At the r²SCAN level, Cr2Ge (P-3m1) shows a crystallographic density Dx of 6.66 g/cm3, a formation energy with respect to competing phases of 168 meV per atom and an energy of cohesion of 3.46 eV/atom. At the r²SCAN level, Sc2PtAl (Fm-3m, no. 225) shows a crystallographic density Dx of 6.99 g/cm3, a formation energy with respect to competing phases of 121 meV per atom, an energy of cohesion of 5.19 eV/atom and a density of states at the Fermi level of 0.57 per eV per atom. According to r²SCAN, Co2In2Si3 (P-3m1) has an average volume per atom of 16.1 Å^3/atom. At the r²SCAN level, Fe3B4 (Immm, no. 71) shows a crystallographic density Dx of 6.46 g/cm3, a formation energy with respect to competing phases of 72 meV per atom, an energy of cohesion of 5.69 eV/atom and a density of states at the Fermi level of 0.26 per eV per atom. At the PBEsol+DMFT at 600 K with a fixed double counting level, W7Mo8Co (Pm-3m) shows a magnetic-ion character at the poorer band edge in DMFT, set to 0 if gapless or if a wide band determines the gap of 0.00 %. According to r²SCAN, GaAlB2O6 (C2/c) has a crystallographic density Dx of 4.59 g/cm3, a formation energy with respect to competing phases of 50 meV per atom and an energy of cohesion of 6.19 eV/atom. According to r²SCAN, AlBN2 (P21/c) has a crystallographic density Dx of 2.84 g/cm3, a formation energy with respect to competing phases of 161 meV per atom and an energy of cohesion of 6.18 eV/atom. At the r²SCAN level, SrLaTi2O5F (Pmc21) shows a highest magnetic moment on any atom of 0.59 Bohr magnetons, a spontaneous magnetization of 0.00 T and a magnitude of the spin polarisation of the Fermi-level density of states of 0.00 %. According to r²SCAN, GaRuO3 (R32, no. 155) has a crystallographic density Dx of 7.22 g/cm3, a formation energy with respect to competing phases of 110 meV per atom and an energy of cohesion of 5.00 eV/atom. At the r²SCAN level, the (100) face of BaSr3Ti2Tc2O12 (P4/mmm, no. 123) (remark: may be polar) shows a surface energy σ of 1.74 J m-2. At the r²SCAN level, Mo2Pt3 (Immm) shows a magnetization M of 0.00 μ_B/atom. At the r²SCAN level, Mn4Nb8O7 (Cmmm, no. 65) shows a highest magnetic moment on any atom of 3.39 Bohr magnetons, a spontaneous magnetization of 0.00 T, a magnitude of the spin polarisation of the Fermi-level density of states of 0.00 % and an energy advantage of parallel spin alignment over the best alternative arrangement of -172 meV per magnetic atom. According to r²SCAN+rVV10, GaMoSbSe5 (P-1) has a heat of formation of -0.55 eV/atom. At the r²SCAN level, LiZr2Co4Pd2In3 (Immm, no. 71) shows a heat of formation of -0.34 eV/atom. At the derived from r²SCAN and from the RPA on the volume (on r²SCAN's orbitals) level, CsAgBr2 (Cmcm, no. 63) shows a RPA contraction of 3.8 %. At the r²SCAN level, CuGa2VN4 (P-3m1, no. 164) shows a highest magnetic moment on any atom of 0.39 Bohr magnetons, a spontaneous magnetization of 0.01 T, a magnitude of the spin polarisation of the Fermi-level density of states of 77 % and an energy advantage of parallel spin alignment over the best alternative arrangement of -6 meV per magnetic atom. At the r²SCAN level, CaCuZnMnSe4 (P4/nmm) shows a heat of formation of -0.88 eV/atom. According to r²SCAN, NiIr (R-3m, no. 166) has a modulus of rigidity (G) of 146 GPa and an E of 371 GPa. At the r²SCAN level, Y2Tc2O7 (Fd-3m, no. 227) shows a modulus of rigidity (G) of 102 GPa and an E of 261 GPa. At the HSE06 level, Fe12V5O26(PO4) (C2, no. 5) shows an average altermagnetic splitting ⟨ΔE⟩ from HSE06 of 0.051 eV. At the HSE06 level, MgBe3O4 (Pca21, no. 29) shows a calculated bandgap of 6.77 eV. According to r²SCAN, Al3C (P3, no. 143) has a crystallographic density Dx of 2.82 g/cm3, a formation energy with respect to competing phases of 128 meV per atom, an energy of cohesion of 4.60 eV/atom and a density of states at the Fermi level of 0.26 per eV per atom. According to r²SCAN, Sr2YPSe6 (Cmc21, no. 36) has a magnetization M of 0.00 μ_B/atom. At the r²SCAN+rVV10 level, LaYSiS5 (P21/c) shows an average volume per atom of 22.1 Å^3/atom. At the r²SCAN+rVV10 level, ZrRu2O7 (P2/c) shows a heat of formation of -1.87 eV/atom. According to AFQMC on the volume (with the RPA's size correction), AlBO3 (C2/c, no. 15) has a V0 (AFQMC) of 7.50 Å^3/atom, a relative change in cell volume on going from DFT to auxiliary-field QMC of 0.1 % and a B_AFQMC of 258 GPa. In the lab, AlBO3 (R-3c) shows a volume of 7.91 Å³/atom (diffraction) and a bulk modulus of 207.2 GPa (synchrotron powder XRD in a diamond anvil cell at room temperature). According to r²SCAN, Ir2PdGe (I4/mcm, no. 140) has a magnetization M of 0.00 μ_B/atom. According to r²SCAN+rVV10, Mo2Sb3P2 (P4/mmm, no. 123) has a magnetization M of 0.00 μ_B/atom. At the the RPA on the bulk modulus (on r²SCAN's orbitals) level, YMgO (Cmce, no. 64) shows a bulk modulus in the random-phase approximation of 60 GPa. At the HSE06 level, Pb3Os2O8 (P2/m, no. 10) shows a calculated minimum vertical gap between the valence and conduction bands of 1.79 eV, a crystallographic density Dx of 8.70 g/cm3 and a formation energy with respect to competing phases of 112 meV per atom. At the r²SCAN level, YMnFeO4 (P2/m, no. 10) shows an average volume per atom of 12.7 Å^3/atom. According to r²SCAN, Ba2Si(BF4)2F6 (R3) has a modulus of rigidity (G) of 11 GPa and an E of 31 GPa.